First-principles data

## Sc2LiNaO4 (Pmma)
r2SCAN meta-GGA results
volumetric mass density: 3.56 g cm⁻³
ΔE vs. competing phases: 54 meV per atom
cohesive energy: 5.89 eV atom⁻¹

## BaH3BO4 (P6_3)
r2SCAN+rVV10 results
formation enthalpy: -2.03 eV atom⁻¹

## ScNbTc4 (F-43m)
r2SCAN meta-GGA results
net magnetization: 0.00 μB/atom

## Li2NiO2 (Immm)
r2SCAN+rVV10 results
calculated bandgap energy: 1.22 eV

## Th2GdAs2Te (P6_3/mmc)
GGA-PBE results
maximum atomic magnetic moment μ_max: 6.89 Bohr magnetons
magnetization: 0.46 T
magnitude of the spin polarization at the Fermi level: 20 %
ferromagnetic stabilization energy relative to the lowest competing magnetic order: 2 meV per magnetic atom

## Na2S (Pnma)
HSE06 hybrid DFT results
calculated E_g^dir: 3.23 eV

## cobalt metagermanate (CoGeO3) (R-3)
r2SCAN meta-GGA results
volume: 9.8 Å³ per atom
experiment: CoGeO3 (C2/c): volume = 11.11 Å³/atom (diffraction)

## Ni3Cs2S4 (P6_3/mmc)
HSE06 hybrid DFT results
calculated bandgap energy: 2.38 eV

## CuNbTe2 (P63mc)
r2SCAN+rVV10 results
net magnetization: 0.00 μB/atom

## SnNiCo2Mn2 (P-3m1)
GGA-PBE results
maximum atomic magnetic moment μ_max: 3.30 Bohr magnetons
magnetization: 1.47 T
magnitude of the spin polarization at the Fermi level: 85 %
ferromagnetic stabilization energy relative to the lowest competing magnetic order: 70.6 meV per magnetic atom

## ReCr2O6 (P4_2/mnm)
r2SCAN+U results
calculated E_g^dir: 0.78 eV

## CaRe2Ru2B4 (P-4)
GGA-PBE results
volume: 12.7 Å³ per atom

## Ce4Na5Cs7F24 (Cm)
r2SCAN+U results
volumetric mass density: 4.41 g cm⁻³
ΔE vs. competing phases: 29 meV per atom

## VTiAs2 (P-3m1)
r2SCAN meta-GGA results
net magnetization: 0.00 μB/atom

## Al2ClF5 (Cmcm)
r2SCAN+rVV10 results
shear modulus: 22 GPa
Young modulus: 53 GPa

## Zr3Hf3N8 (R3)
r2SCAN+rVV10 results
volumetric mass density: 10.08 g cm⁻³
ΔE vs. competing phases: 54 meV per atom
cohesive energy: 7.31 eV atom⁻¹

## Al2Hg3Cl8 (P-1), anion: Cl
r2SCAN+D4 results
hydrolysis reaction energy ΔE for HCl generation: -0.53 eV per H₂O

## Ni3Co6U6B4 (P6/mmm)
r2SCAN meta-GGA results
volumetric mass density: 13.51 g cm⁻³
cohesive energy: 5.47 eV atom⁻¹
electronic DOS g(E_F): 0.734 per eV per atom

## ytterbium orthovanadate (YbVO4) (F-43m)
GGA-PBEsol results
Hubbard-I f-to-conduction-band excitation energy: 6.7 eV

## Pt6NiSi (Fm-3m)
r2SCAN meta-GGA results
maximum atomic magnetic moment μ_max: 1.16 Bohr magnetons
magnetization: 0.00 T
magnitude of the spin polarization at the Fermi level: 0.0 %
ferromagnetic stabilization energy relative to the lowest competing magnetic order: -5 meV per magnetic atom

## BeIrMnSi (F-43m)
r2SCAN meta-GGA results
net magnetization: 1.00 μB/atom

## La2CH2 (P-3m1)
GGA-PBE results
volume: 17.7 Å³ per atom

## NaRu2O4 (Pnma)
r2SCAN meta-GGA results
maximum atomic magnetic moment μ_max: 0.80 Bohr magnetons
magnetization: 0.00 T
magnitude of the spin polarization at the Fermi level: 0.0 %
ferromagnetic stabilization energy relative to the lowest competing magnetic order: -10 meV per magnetic atom

## InPtSc (Pnma)
GGA-PBE results
formation enthalpy: -0.87 eV atom⁻¹